DFT results

compound & symmetry & system & functional & result & expt. \\
\hline
Nb & Im-3m & - & optB86b-vdW & volume 18 Å³ per atom & volume 18.07 Å³/atom (diffraction) \\
CaLiN & Pnma, #62 & -2% equibiaxial strain in (001) & HSE06@PBE & theoretical smallest direct gap 2.587 eV & - \\
MoN & P63/mmc & -2% biaxial strain in the (0001) plane & revPBE & volume 10 Å³ per atom & unstrained MoN (P63mc): volume 10.01 Å³/atom (diffraction) \\
corundum-type Ga$_{2}$O$_{3}$ & - & -1.2% equibiaxial strain in (0001) & PET-OMat-S (machine-learned potential) & energy relative to the unstrained cell 3.894 meV/atom; mean in-plane stress, positive in tension -5.201 GPa & - \\
ordered InP$_{0.2}$As$_{0.8}$ & I$\bar{4}$, #82 & -2% equibiaxial strain in (001) & r²SCAN+D3(BJ)-ATM & volume 27 Å³ per atom & - \\
Zn$_{2}$PF & P$\bar{6}$m2, #187 & - & PBEsol & density of states within about 0.2 eV of the Fermi level 0.096 states/eV per atom & - \\
TaSiC2 & P3m1 & -0.5% biaxial strain in the (0001) plane & PBE & theoretical band gap 0.0 eV & - \\
argutite (GeO$_{2}$) & - & +0.75% equibiaxial strain in (110) & rigid-ion Morse (force field) & volume 10 Å³ per atom & unstrained GeO2 (P42/mnm): volume 9.23 Å³/atom (diffraction) \\
ZrSi$_{5}$N$_{8}$ & Pm, #6 & - & PET-OMAD-S (machine-learned potential) & formation energy -1.2 eV per atom & - \\
Cr$_{3}$VSi$_{4}$ & R3, #146 & +0.8% equibiaxial strain in (0001) & PBEsol & strain normal to the (0001) plane -0.564 % & - \\
MnSc$_{2}$S$_{4}$Cl$_{2}$ & I4/mmm, #139 & - & LDA & density of states within about 0.2 eV of the Fermi level 0.494 states/eV per atom; largest spin moment on one atom 3.601 μB & - \\
ordered Ge$_{0.5}$Si$_{0.5}$O$_{2}$ & Cmmm, #65 & +0.75% equibiaxial strain in (001) & PBE & lattice constant a 6.190 Å; lattice constant b 6.254 Å; lattice constant c 2.797 Å; density 5.051 g/cm³; mean distance to the nearest neighbour 1.834 Å; shortest distance from O to its first shell of neighbours 1.813 Å & - \\